DFT results

[r2SCAN+rVV10] rutile TiO2, (110) film at +1% biaxial strain, space group Imma, the ideal rutile cell's axes a ≤ b (remark: not checked against measurements; its symmetry isn't settled): a-axis lattice constant = 4.596 angstrom, length of lattice vector b = 4.596 angstrom, cell length c = 2.980 angstrom, V/f.u. = 31.47 Å³, max. cell-angle deviation from 90° = 0.9 °
[r2SCAN+rVV10] anatase TiO2 with 1 Zn for Ti and 2 Ta for Ti in 8 formula units, lowest arrangement found, stress-free, space group Cm, the ideal anatase cell's axes a ≤ b (remark: not checked against measurements): a-axis lattice constant = 3.797 angstrom, length of lattice vector b = 3.808 angstrom, cell length c = 9.811 angstrom, V/f.u. = 35.47 Å³, max. cell-angle deviation from 90° = 0.1 °
[LDA] Zn-doped polar orthorhombic Hf0.5Zr0.5O2 (Pca2₁) with Zn on 3.12% of cation sites and charge-compensating vacancies on 1.56% of O sites, (001) film, -2% biaxial strain, one Zr16Hf15ZnO63 SQS (remark: not checked against measurements): a-axis lattice constant = 5.086 angstrom, unit-cell dimension along the b axis = 4.895 angstrom, c-axis length = 5.099 angstrom
[PBEsol] polar orthorhombic (Pca21) Hf0.25Zr0.75O2 with Gd on 12.5% of the cation sites and compensating vacancies on 3.12% of the O sites, stress-free, one quasi-random Zr21Hf7Gd4O62 cell (remark: not checked against measurements; the polar phase is strongly distorted; a more distorted form of the stress-free polar phase is lower): a-axis lattice constant = 5.238 angstrom, unit-cell dimension along the b axis = 5.114 angstrom, c-axis length = 5.117 angstrom
[r2SCAN+rVV10] polar o-phase (Pca21) Hf0.75Zr0.25O2 containing uncompensated O vacancies at a site concentration of 4.69%, relaxed lattice parameters and positions (zero stress), one Hf24Zr8O61 SQS, no configurational averaging (remark: not checked against measurements): a-axis lattice constant = 5.236 angstrom, unit-cell dimension along the b axis = 5.026 angstrom, c-axis length = 5.035 angstrom
[PBEsol] (Y, F) co-doped rutile TiO2 with 1 Y replacing Ti and 1 F replacing O in 8 formula units, most stable configuration found, cell and ions fully relaxed, Cm symmetry, ideal rutile axes (a ≤ b) (remark: not checked against measurements): a-axis lattice constant = 4.708 angstrom, length of lattice vector b = 4.708 angstrom, cell length c = 3.016 angstrom, V/f.u. = 33.36 Å³, max. cell-angle deviation from 90° = 3.5 °
[LDA] wurtzite AlN co-doped with Ca (16.7% of cation sites) and Zr (16.7% of cation sites), (0001) film, -1% biaxial strain, one Al32Ca8Zr8N48 SQS (remark: not checked against measurements): a-axis lattice constant = 3.252 angstrom, c-axis length = 5.144 angstrom
[LDA] wurtzite AlN co-doped with Mg (25% of cation sites) and W (8.33% of cation sites), relaxed lattice parameters and positions (zero stress), one Al32Mg12W4N48 SQS, no configurational averaging (remark: not checked against measurements): a-axis lattice constant = 3.188 angstrom, c-axis length = 4.999 angstrom
[r2SCAN+rVV10] zinc blende GaN with Mg on 8.33% of the cation sites and Nb on 4.17% of the cation sites, stress-free, one quasi-random Ga42Mg4Nb2N48 cell (remark: not checked against measurements): a-axis lattice constant = 4.522 angstrom
[r²SCAN] wurtzite AlN co-doped with Sr (25% of cation sites) and Ti (25% of cation sites), relaxed lattice parameters and positions (zero stress), one Al24Sr12Ti12N48 SQS, no configurational averaging (remark: not checked against measurements): a-axis lattice constant = 3.380 angstrom, c-axis length = 5.249 angstrom
[r2SCAN+rVV10] B-doped wurtzite AlN (8.33% of cations replaced), dopants in full columns along [0001], variable-cell relaxation to zero stress, Al44B4N48 supercell (remark: not checked against measurements): a-axis lattice constant = 3.063 angstrom, c-axis length = 4.898 angstrom
[PBEsol] S-substituted anatase TiO2 (1 S on O sites per 8 formula units), stress-free, space group P1, the ideal anatase cell's axes a ≤ b (remark: not checked against measurements; functionals give different space groups): a-axis lattice constant = 3.777 angstrom, length of lattice vector b = 3.839 angstrom, cell length c = 9.674 angstrom, V/f.u. = 35.07 Å³, max. cell-angle deviation from 90° = 1.0 °
[LDA] anatase TiO2 with 2 Al for Ti and 1 Mo for Ti in 16 formula units, lowest arrangement found, stress-free, space group P-4m2, the ideal anatase cell's axes a ≤ b (remark: not checked against measurements): a-axis lattice constant = 3.729 angstrom, length of lattice vector b = 3.729 angstrom, cell length c = 9.445 angstrom, V/f.u. = 32.83 Å³
[PBEsol] rock-salt polymorph of MgO, (111) epitaxial film at a biaxial misfit strain of +1%, R-3m phase, pseudocubic axes chosen so that a ≤ b ≤ c (remark: not checked against measurements): a-axis lattice constant = 4.234 angstrom, length of lattice vector b = 4.234 angstrom, cell length c = 4.234 angstrom, V/f.u. = 18.97 Å³, max. cell-angle deviation from 90° = 0.5 °
[LDA] Ca-doped wurtzite ZnO with Ca on 50% of cation sites, relaxed lattice parameters and positions (zero stress), one Zn24Ca24O48 SQS, no configurational averaging (remark: not checked against measurements): a-axis lattice constant = 3.557 angstrom, c-axis length = 4.880 angstrom
[LDA] La-doped wurtzite Al0.75Sc0.25N with La on 8.33% of cation sites, (0001) film, -2% biaxial strain, one Al32Sc12La4N48 SQS (remark: not checked against measurements): a-axis lattice constant = 3.206 angstrom, c-axis length = 5.135 angstrom
[PBEsol] La-substituted Al0.75Sc0.25N in the zinc blende structure, with a La cation site fraction of 2.08%, relaxed lattice parameters and positions (zero stress), one Al35Sc12LaN48 SQS, no configurational averaging (remark: not checked against measurements): a-axis lattice constant = 4.518 angstrom
[PBEsol] rocksalt-structured MgO/BeO superlattice with (001) interfaces, P21 structure at zero stress, 5 + 1 cation planes per period, a ≤ b (pseudocubic) (remark: not checked against measurements; functionals give different space groups): a-axis lattice constant = 4.226 angstrom, length of lattice vector b = 4.232 angstrom, cell length c = 4.080 angstrom, V/f.u. = 18.24 Å³, max. cell-angle deviation from 90° = 0.4 °
[RPBE] Li2PdGa (space group No. 216): cell parameter a = 6.176 angstrom
[r2SCAN+rVV10] orthorhombic Pca2_1 ZrO2 with Y and Gd on 6.25% and 6.25% of the cation sites and compensating V_O on 3.12% of the O sites, relaxed lattice parameters and positions (zero stress), one Zr28Y2Gd2O62 SQS, no configurational averaging (remark: not checked against measurements; a more distorted form of the stress-free polar phase is lower): a-axis lattice constant = 5.288 angstrom, unit-cell dimension along the b axis = 5.106 angstrom, c-axis length = 5.160 angstrom
[r2SCAN+rVV10] orthorhombic Pca2_1 ZrO2 with Gd and Ge on 12.5% and 6.25% of the cation sites and compensating V_O on 3.12% of the O sites, relaxed lattice parameters and positions (zero stress), one Zr26Gd4Ge2O62 SQS, no configurational averaging (remark: not checked against measurements; the polar phase is strongly distorted): a-axis lattice constant = 5.264 angstrom, unit-cell dimension along the b axis = 5.114 angstrom, c-axis length = 5.138 angstrom
[PBEsol] Ga-substituted AlN in the zinc blende structure, with a Ga cation site fraction of 16.7%, relaxed lattice parameters and positions (zero stress), one Al40Ga8N48 SQS, no configurational averaging: a-axis lattice constant = 4.396 angstrom
[r2SCAN+rVV10] layered hexagonal (held flat) Al0.75Sc0.25N with Y on 8.33% of the cation sites, clamped to the wurtzite phase's (0001) plane at +1% biaxial strain, one quasi-random Al32Sc12Y4N48 cell (remark: not checked against measurements): a-axis lattice constant = 3.317 angstrom, c-axis length = 4.516 angstrom
[r2SCAN+rVV10] layered hexagonal GaN doped with 16.7 cat% Sc, held flat, Ga40Sc8N48 SQS supercell, one configuration, coherent with wurtzite (0001) at +3% biaxial strain (remark: not checked against measurements): a-axis lattice constant = 3.332 angstrom, c-axis length = 4.697 angstrom
[r2SCAN+rVV10] wurtzite AlN with Mg on 12.5% of the cation sites and Ge on 12.5% of the cation sites, stress-free, one quasi-random Al36Mg6Ge6N48 cell (remark: not checked against measurements): a-axis lattice constant = 3.137 angstrom, c-axis length = 5.026 angstrom
[r2SCAN+rVV10] held-flat layered hexagonal Al0.67Sc0.33N with 6.25% O substituting on the anion sublattice and 2.08% charge-compensating vacancies on the cation sublattice, relaxed lattice parameters and positions (zero stress), one Al31Sc16N45O3 SQS, no configurational averaging (remark: not checked against measurements): a-axis lattice constant = 3.427 angstrom, c-axis length = 4.281 angstrom
[LDA] Gd-substituted Ga0.75Sc0.25N in the zinc blende structure, with a Gd cation site fraction of 8.33%, relaxed lattice parameters and positions (zero stress), one Ga32Sc12Gd4N48 SQS, no configurational averaging (remark: not checked against measurements): a-axis lattice constant = 4.607 angstrom
[r2SCAN+rVV10] (100)-oriented TiO2/ZrO2 superlattice in the rutile structure, stress-free P2 phase, 3/1 cation-plane repeat, a, b, c directions of ideal rutile (remark: not checked against measurements): a-axis lattice constant = 4.654 angstrom, length of lattice vector b = 4.643 angstrom, cell length c = 3.052 angstrom, V/f.u. = 32.97 Å³, max. cell-angle deviation from 90° = 0.4 °
[r²SCAN] Sc3Rh5B2 (space group No. 127): cell parameter a = 9.447 angstrom, unit cell dimension c = 3.091 angstrom; vs expt.: a = 9.419, c = 3.085 Å (diffraction)
[PBEsol] anatase polymorph of TiO2 with 1 Mg and 1 W incorporated substitutionally at Ti sites for every 8 formula units, minimum-energy configuration among those examined, no residual stress, sp. gr. P-42m, anatase parent-cell axes (a ≤ b) (remark: not checked against measurements): a-axis lattice constant = 3.779 angstrom, length of lattice vector b = 3.779 angstrom, cell length c = 9.691 angstrom, V/f.u. = 34.60 Å³
[LDA] layered hexagonal Al0.75Sc0.25N doped with 4.17 cat% Lu, held flat, relaxed lattice parameters and positions (zero stress), one Al34Sc12Lu2N48 SQS, no configurational averaging (remark: not checked against measurements): a-axis lattice constant = 3.396 angstrom, c-axis length = 4.242 angstrom
[PBEsol] layered hexagonal GaN doped with 66.7 cat% Sc, held flat, relaxed lattice parameters and positions (zero stress), one Sc32Ga16N48 SQS, no configurational averaging: a-axis lattice constant = 3.579 angstrom, c-axis length = 4.475 angstrom